NiCo5Fe4 [No. 123], +1.5% [100] uniaxial strain / EAM (force field) / volume 11.3 Å³/atom
HgMgSeTe [No. 156] / PBEsol / volume 30.9 Å³/atom
ZnSiPSb [Pmm2] / PBE / volume 23.5 Å³/atom
AlBN2 [No. 38] / PBE+D4 / volume 11.1 Å³/atom
Cd2SeTe [No. 160] / PET-OMat-S+D3(BJ) (machine-learned potential) / volume 31.6 Å³/atom
selenium [No. 221] / optB86b-vdW / volume 22.4 Å³/atom [experiment: Se (P21/c): volume = 29.81 Å³/atom (299 K, diffraction)]
vanadium digermanide [No. 139], at a pressure of 3 GPa / PBE / volume 14.8 Å³/atom
Y2PN [No. 123] / MACE-MPA-0 (machine-learned potential) / volume 19.0 Å³/atom
Pt3Ir5Mo7W [No. 6], +1% [001] uniaxial strain / MACE-MPA-0 (machine-learned potential) / volume 15.1 Å³/atom
Ga2ScAlO6 [R-3] / PBEsol / volume 10.3 Å³/atom
alpha-quartz GeO2 [P3221] / PBEsol / volume 13.7 Å³/atom [experiment: volume = 13.54 Å³/atom (298 K, diffraction)]
IrRuSi4 [No. 166] / vdW-DF-cx (remark: doubtful: it relaxed to a cell whose proportions differ from the given one's by over 8%) / volume 15.2 Å³/atom
Co2Ca2O5 [No. 55] / PBEsol / volume 10.8 Å³/atom [experiment: Co2Ca2O5 (Pbcm): volume = 12.01 Å³/atom (300 K, diffraction)]
In4AsSb3 [No. 115], at a pressure of 1 GPa / PBE / volume 34.0 Å³/atom
Fe7Pt8Ni [Cmmm], -1% biaxial strain in the (001) plane / EAM (force field) / volume 12.7 Å³/atom
PdFe3N [No. 221] / BLYP / volume 12.1 Å³/atom